Computed values

## LiCrS2 [Fd-3m]
DFT-r2SCAN results
formation energy from the elements: -1.28 eV per atom

## La3SbO3F3 [R-3m]
r2SCAN+D4 results
calculated energy gap: 1.65 eV

## RbAg2As [I41/amd]
DFT-HSE06 results
calculated direct gap Eg^dir: 0.90 eV

## β-KTe [P63/mmc]
DFT-HSE06 results
calculated direct gap Eg^dir: 1.45 eV

## Tm6AuBi2 [P-62m]
DFT-r2SCAN results
remark: 4f moments left out
magnetization M: 0.49 μB/atom

## ScVGe [I4/mmm]
DFT-PBEsol results
ρ: 5.64 g/cm³
N(EF): 1.26 per eV per atom

## Mg3Fe3O4(BO3)2 [P2/m]
DFT-r2SCAN results
remark: the magnetic order is undecided
magnetization M: 0.28 μB/atom

## MnMoO4 [I41/a]
DFT-HSE06 results
calculated energy gap: 3.46 eV

## ScSCl [Pmmn]
DFT-PBE results
average volume per atom: 27.2 Å3/atom

## LaZr2Zn6 [P6/mmm]
DFT-PBE results
average volume per atom: 19.4 Å3/atom

## Cs3FeO3 [P21/m]
r2SCAN+rVV10 results
ρ: 4.65 g/cm³
energy relative to competing phases: 56 meV per atom
cohesive energy of the solid: 3.82 eV per atom

## TaOsAs [Pnma]
DFT-r2SCAN results
formation energy from the elements: -0.17 eV per atom

## Mn6FeCuGe [Pmn21]
DFT-r2SCAN results
site magnetic moment (max.): 3.67 μB
magnetization: 0.00 T
absolute value of the spin polarization at EF: 0.0 %
energy of the lowest non-ferromagnetic order relative to the ferromagnetic state: -116.3 meV per magnetic atom

## LiTlSnTe2 [P4/nmm]
r2SCAN+rVV10 results
ρ: 6.35 g/cm³
energy relative to competing phases: 62 meV per atom
cohesive energy of the solid: 3.00 eV per atom

## Na4Fe2ZnP4 [I-42m]
DFT-r2SCAN results
magnetization M: 0.00 μB/atom

## MnFe2HfO6 [R3]
r2SCAN+U results
calculated energy gap: 1.73 eV

## Ni4MnO5 [C2/m]
r2SCAN+U results
calculated direct gap Eg^dir: 2.85 eV

## hexagonal trilithium phosphide [P63/mmc]
LAK results
magnetization M: 0.00 μB/atom

## KCuV2O6 [C2/c]
DFT-r2SCAN results
ρ: 3.61 g/cm³
energy relative to competing phases: 12 meV per atom
cohesive energy of the solid: 5.34 eV per atom

## Li10Be2O7 [P-1]
DFT-PBE results
formation energy from the elements: -1.98 eV per atom

## KRa2IO6 [R-3]
DFT-r2SCAN results
average volume per atom: 16.8 Å3/atom

## Li4PbS3 [R-3m]
DFT-r2SCAN results
calculated energy gap: 2.36 eV

## orthorhombic SiS2 [Ibam]
r2SCAN+rVV10 results
average volume per atom: 24.3 Å3/atom
experimental value: volume = 24.96 Å³/atom (diffraction)

## cubic Ti3Sb
DFT-r2SCAN results
site magnetic moment (max.): 0.59 μB
magnetization: 0.42 T
absolute value of the spin polarization at EF: 3 %
energy of the lowest non-ferromagnetic order relative to the ferromagnetic state: 15 meV per magnetic atom